Computed values

Formula, Space group, System, Method, Remark, Volume [Å³/atom], experimental value
InGa3Te4, P3m1, +2% uniaxial strain along [1-100], MACE-MPA-0+D3(BJ) (machine-learned potential), -, 30.7, -
Ga2AlPAs2, I-4m2, -, GGA-PBEsol, -, 21.9, -
sodium iodide, Fm-3m, -, SevenNet-0 (machine-learned potential), -, 34.5, volume 33.90 Å³/atom (diffraction)
Na2FeCdAs2, P-4m2, spins alternating (001) planes, GGA-PBEsol, -, 20.7, -
MgZn3O4, Pm, -, BLYP, -, 12.7, -
LaLuTa2O8, C2, -1% biaxial strain in the (001) plane, PET-OMat-S+D3(BJ) (machine-learned potential), -, 12.6, -
bcc iron, Im-3m, +0.75% uniaxial strain along [110], PET-OMat-S (machine-learned potential), -, 11.4, "unstrained Fe (Im-3m): volume 11.70 Å³/atom (8 K, diffraction)"
Ti2NbTa2C5, R3m, -, GGA-PBEsol, -, 10.6, -
PdNiGe4, R-3m, -, WC, -, 16.9, -
calcium titanate, P4mm, -, r2SCAN+SOC, -, 11.7, CaTiO3 (Pnma): volume 11.18 Å³/atom (diffraction)
TiMn2, P63/mmc, -, LDA, -, 11.9, volume 13.27 Å³/atom (diffraction)
Mg2ScTa, Pmm2, +1% biaxial strain in the (001) plane, GGA-PBEsol, -, 20.3, -
zinc-blende gallium antimonide, -, -, GGA-PBE, -, 30.4, -
Ba2CoSi2O7, P-421m, -, GGA-PBEsol, -, 15.2, "volume 14.85 Å³/atom (293 K, diffraction)"
CO2, P6422, -, r²SCAN, -, 8.1, "CO2 (Pa-3): volume 14.82 Å³/atom (150 K, diffraction)"
beta-silicon nitride, -, -, r2SCAN+D4, -, 10.3, "volume 10.39 Å³/atom (200 K, diffraction)"
Cu4In3GaO8, C2/m, -, LDA, -, 12.8, -
niobium disulfide, P-3m1, -, r2SCAN+rVV10, -, 19.6, -
cuprous aluminum tetrachloride, P2/m, -2.4% uniaxial strain along [100], PET-OMat-S+D3(BJ) (machine-learned potential), -, 20.1, "unstrained CuAlCl4 (Pna21): volume 25.06 Å³/atom (293 K, diffraction)"
Mn3InC, Pm-3m, -, GGA-PBE, doubtful, 13.2, -
MoRu, P-6m2, -, r2SCAN+SOC, -, 14.5, -
cubic perovskite lead hafnate, -, -, GGA-PBE, -, 14.2, "PbHfO3 (Pbam): volume 14.10 Å³/atom (100 K, diffraction)"
Co10NiCu, P3m1, -, EAM (force field), -, 11.2, -
MgSn2Cd2S5, Imm2, -, GGA-PBEsol, -, 20.9, -